Ti2Ag (I4/mmm): theory against experiment

### Lattice constant a
| source | value | notes |
|---|---|---|
| SCAN | 2.944 Å | calculated |
| optB88-vdW | 2.924 Å | calculated |
| rVV10 | 2.937 Å | calculated |
| LAK | 2.965 Å | calculated |
| r2SCAN0 | 2.938 Å | calculated |
| HSE06 | 2.943 Å | calculated |
| PBE | 2.936 Å | calculated |
| LDA | 2.847 Å | calculated |
| PBE0 | 2.945 Å | calculated |
| r2SCAN | 2.936 Å | calculated |
| PBE+D3 | 2.887 Å | calculated |
| revTPSS | 2.915 Å | calculated |
| PBEsol | 2.892 Å | calculated |
| OFR2 | 2.921 Å | calculated |
| lab | 2.96 Å | MoSi2 type (C11b), converted to the accepted unit cell |
| lab | 2.95 Å | MoSi2 type (C11b) |

### Lattice constant c
| source | value | notes |
|---|---|---|
| PBE+D3 | 11.89 Å | calculated |
| HSE06 | 11.71 Å | calculated |
| PBE | 12.06 Å | calculated |
| LDA | 11.81 Å | calculated |
| PBEsol | 11.88 Å | calculated |
| revPBE+D3 | 11.86 Å | calculated |
| vdW-DF3-opt2 | 11.93 Å | calculated |
| r2SCAN | 11.89 Å | calculated |
| r2SCAN-L | 12.02 Å | calculated |
| vdW-DF2 | 12.49 Å | calculated |
| B3LYP | 12.03 Å | calculated |
| revPBE | 12.13 Å | calculated |
| optB88-vdW | 12.02 Å | calculated |
| PBE0 | 11.82 Å | calculated |
| lab | 11.85 Å | MoSi2 type (C11b) |
| lab | 11.82 Å | MoSi2 type (C11b) |

### Formation energy
| source | value | notes |
|---|---|---|
| BEEF-vdW, with its ensemble's spread | -0.031 eV/atom | calculated |
| PET-OMATPES (a learned potential that was trained on r2SCAN), at its own relaxed structure and not DFT's | -0.069 eV/atom | calculated |
| optB88-vdW | -0.077 eV/atom | calculated |
| r2SCAN | -0.046 eV/atom | calculated |
| PBE | -0.067 eV/atom | calculated |
| MS2 | -0.082 eV/atom | calculated |
| vdW-DF3-opt1 | -0.084 eV/atom | calculated |
| rVV10 | -0.055 eV/atom | calculated |
| RPBE | -0.057 eV/atom | calculated |
| PBEsol | -0.081 eV/atom | calculated |
| BEEF-vdW | -0.031 eV/atom | calculated |
| revTPSS | -0.061 eV/atom | calculated |
| SCAN | -0.094 eV/atom | calculated |
| PET-MAD-S 1.6 (machine-learned potential) | -0.049 eV/atom | calculated |
| lab | -6.901 kJ/mol, or -0.02384 eV/atom | formation enthalpy, powder, direct synthesis calorimetry |